Computed values

With HSE06, we obtain for rhombohedral LiNbO3 [R3c] a calculated largest eigenvalue gap in the neighborhood of the Fermi level of 5.033 eV and a calculated energy of the lowest unoccupied state relative to the highest occupied state of 5.033 eV. In experiments on LiNbO3 (R3c), the band gap is 4.0 eV (approximate).

Calculations on In3Ga5Te4Se4 [Pm] with r2SCAN+D3(BJ) yield a calculated largest eigenvalue gap in the neighborhood of the Fermi level of 0.895 eV and a calculated energy of the lowest unoccupied state relative to the highest occupied state of 0.895 eV.

Calculations on S_P in chalcopyrite MgSiP2 [I-42d] (1/20 substitution) with vdW-DF2 yield a calculated largest eigenvalue gap in the neighborhood of the Fermi level of 1.624 eV and a calculated energy of the lowest unoccupied state relative to the highest occupied state of 0.000 eV. Experiment gives undoped MgSiP2 (I-42d) a band gap of 2.2 eV.

Calculations on rutile GeO2 with HISS yield a calculated largest eigenvalue gap in the neighborhood of the Fermi level of 5.077 eV and a calculated energy of the lowest unoccupied state relative to the highest occupied state of 5.077 eV. In the lab, GeO2 (P42/mnm) shows a band gap of 4.6 eV (rutile, single crystal, spectroscopic ellipsometry).

Calculations on Na2CdGeSe4 [I-4] with HSE06 yield a calculated largest eigenvalue gap in the neighborhood of the Fermi level of 2.526 eV and a calculated energy of the lowest unoccupied state relative to the highest occupied state of 2.526 eV.

With r2SCAN, we obtain for Sr_K in KNaNb2O6 [Pm] (1/4 substitution) a calculated largest eigenvalue gap in the neighborhood of the Fermi level of 2.162 eV and a calculated energy of the lowest unoccupied state relative to the highest occupied state of 0.000 eV.

With DD-RSH-CAM, we obtain for Al_Ge (site 1 of 2) in LaGe2TaO8 [I-4] (1/4 substitution) a calculated largest eigenvalue gap in the neighborhood of the Fermi level of 3.792 eV, a calculated energy of the lowest unoccupied state relative to the highest occupied state of 0.923 eV, a total magnetic moment per cell of 1 μ_B and a largest single-site spin moment (m_max) of 0.377 μ_B.

Calculations on tetragonal PbO with MS1 yield a calculated largest eigenvalue gap in the neighborhood of the Fermi level of 1.225 eV and a calculated energy of the lowest unoccupied state relative to the highest occupied state of 1.225 eV. When it is measured, the band gap is 1.9 eV (litharge (α, tetragonal)).

With HSE06, we obtain for Va_O^× (site 2 of 3) in SrGd2Al2O7 [I4/mmm] (48-atom supercell) a calculated largest eigenvalue gap in the neighborhood of the Fermi level of 3.140 eV, a calculated energy of the lowest unoccupied state relative to the highest occupied state of 1.727 eV, a total magnetic moment per cell of 56 μ_B and a largest single-site spin moment (m_max) of 6.965 μ_B.

With HSE06, we obtain for MgCr2Te4 [Fd-3m] a calculated largest eigenvalue gap in the neighborhood of the Fermi level of 0.611 eV, a calculated energy of the lowest unoccupied state relative to the highest occupied state of 0.611 eV and a largest single-site spin moment (m_max) of 3.338 μ_B.

With HSE06, we obtain for enargite-type Cu3PS4 a calculated largest eigenvalue gap in the neighborhood of the Fermi level of 2.594 eV and a calculated energy of the lowest unoccupied state relative to the highest occupied state of 2.594 eV.

With r2SCAN+D3(BJ), we obtain for Va_Cl^× in Al2Te2ClI [Cm] (36-atom supercell) a calculated largest eigenvalue gap in the neighborhood of the Fermi level of 1.329 eV and a calculated energy of the lowest unoccupied state relative to the highest occupied state of 1.329 eV.

With ωB97X, we obtain for Ir_Sb^× in IrBiSb [P-1] (36-atom supercell) (remark: doubtful) a calculated largest eigenvalue gap in the neighborhood of the Fermi level of 4.642 eV and a calculated energy of the lowest unoccupied state relative to the highest occupied state of 4.642 eV.

Calculations on P_N (site 2 of 2) in MgCN2 [Pnma] (1/16 substitution) with HSE06 yield a calculated largest eigenvalue gap in the neighborhood of the Fermi level of 3.952 eV and a calculated energy of the lowest unoccupied state relative to the highest occupied state of 3.952 eV.

Calculations on Pb_Al in LuAlO3 [Imma] (1/8 substitution) with r2SCAN yield a calculated largest eigenvalue gap in the neighborhood of the Fermi level of 2.099 eV and a calculated energy of the lowest unoccupied state relative to the highest occupied state of 0.349 eV.

With DD-PBE0, we obtain for Br_O (next to 1 Fe) in K2NaFeO3 [Cmme] (1/12 substitution) a calculated largest eigenvalue gap in the neighborhood of the Fermi level of 3.135 eV, a calculated energy of the lowest unoccupied state relative to the highest occupied state of 3.135 eV, a total magnetic moment per cell of 1 μ_B and a largest single-site spin moment (m_max) of 3.865 μ_B.

Calculations on Na8Ca4Ge4ICl23 [P1] with TM yield a calculated largest eigenvalue gap in the neighborhood of the Fermi level of 3.833 eV and a calculated energy of the lowest unoccupied state relative to the highest occupied state of 3.833 eV.

With HSE06, we obtain for a neutral Zn vacancy in CaZnTeO5 [C2/c] (32-atom cell) a calculated largest eigenvalue gap in the neighborhood of the Fermi level of 2.459 eV, a calculated energy of the lowest unoccupied state relative to the highest occupied state of 0.000 eV, a total magnetic moment per cell of 2 μ_B and a largest single-site spin moment (m_max) of 0.419 μ_B.

Calculations on Cl_Te (site 2 of 2) in Zn4S3Te [R3m] (1/6 substitution) with HSE06 yield a calculated largest eigenvalue gap in the neighborhood of the Fermi level of 0.882 eV and a calculated energy of the lowest unoccupied state relative to the highest occupied state of 0.000 eV.

With HSE06, we obtain for Sn_In (site 1 of 5) in In5AlP2As4 [P1] (1/15 substitution) (remark: doubtful: the k-mesh, or the interpolation on it, may be too coarse) a calculated largest eigenvalue gap in the neighborhood of the Fermi level of 0.750 eV.

Calculations on Hg_Na in Fr2NaTlCl6 [Fm-3m] (1/4 substitution) with rMS-RPBEl yield a calculated largest eigenvalue gap in the neighborhood of the Fermi level of 1.266 eV and a calculated energy of the lowest unoccupied state relative to the highest occupied state of 0.000 eV.

Calculations on Cs2SrMgBr6 [Fm-3m] with DD-r2SCANH yield a calculated largest eigenvalue gap in the neighborhood of the Fermi level of 7.047 eV and a calculated energy of the lowest unoccupied state relative to the highest occupied state of 7.047 eV.

With DD-PBE0, we obtain for MgCd2HgTe4 [Amm2] a calculated largest eigenvalue gap in the neighborhood of the Fermi level of 1.088 eV and a calculated energy of the lowest unoccupied state relative to the highest occupied state of 1.088 eV.

Calculations on ilmenite-type ZnSiO3 [R-3] with DD-RSH-CAM yield a calculated largest eigenvalue gap in the neighborhood of the Fermi level of 7.857 eV and a calculated energy of the lowest unoccupied state relative to the highest occupied state of 7.857 eV.

Calculations on Mg4SnSiO8 [C2/m] with SCAN yield a calculated largest eigenvalue gap in the neighborhood of the Fermi level of 3.831 eV and a calculated energy of the lowest unoccupied state relative to the highest occupied state of 3.831 eV.

With HSE06, we obtain for P substituting for C in TiSiC2 [P-4m2] (3.12% P) a calculated largest eigenvalue gap in the neighborhood of the Fermi level of 1.496 eV and a calculated energy of the lowest unoccupied state relative to the highest occupied state of 0.000 eV.

With r2SCANh, we obtain for TlIn4I5 [R-3m] a calculated largest eigenvalue gap in the neighborhood of the Fermi level of 2.018 eV and a calculated energy of the lowest unoccupied state relative to the highest occupied state of 2.018 eV.

With HSE06, we obtain for Ni_Cu (site 3 of 3) in Cu3Ga3Se2Te4 [C2] (dopant: Ni, 8.33%) a calculated largest eigenvalue gap in the neighborhood of the Fermi level of 1.185 eV, a calculated energy of the lowest unoccupied state relative to the highest occupied state of 1.185 eV, a total magnetic moment per cell of 1 μ_B and a largest single-site spin moment (m_max) of 0.954 μ_B.

With HSE06, we obtain for Cd substituting for Cu in 3R β-CuCNS [R3m] (25% Cd) a calculated largest eigenvalue gap in the neighborhood of the Fermi level of 1.892 eV and a calculated energy of the lowest unoccupied state relative to the highest occupied state of 0.000 eV. Experiment gives undoped CuCNS (beta, hexagonal (rhombohedral), R3m) a band gap of 3.6 eV (powder, UV-visible absorption).

With HSE06, we obtain for As_V in wakefieldite (YVO4) (1/8 substitution) a calculated largest eigenvalue gap in the neighborhood of the Fermi level of 4.621 eV and a calculated energy of the lowest unoccupied state relative to the highest occupied state of 4.621 eV. Measurements on undoped YVO4 (zircon, I41/amd) find a band gap of 3.8 eV (single crystal, optical absorption and reflectance).

Calculations on TaIrO4 [C2/m] with HSE06 yield a calculated largest eigenvalue gap in the neighborhood of the Fermi level of 2.787 eV and a calculated energy of the lowest unoccupied state relative to the highest occupied state of 2.787 eV.

With HSE06, we obtain for anti-bixbyite Zn3N2 a calculated largest eigenvalue gap in the neighborhood of the Fermi level of 0.938 eV and a calculated energy of the lowest unoccupied state relative to the highest occupied state of 0.938 eV. In experiments on Zn3N2 (anti-bixbyite, Ia-3), the optical gap is 1.49 eV (direct; sputtered polycrystalline film with about 5 at.% oxygen, Tauc plot).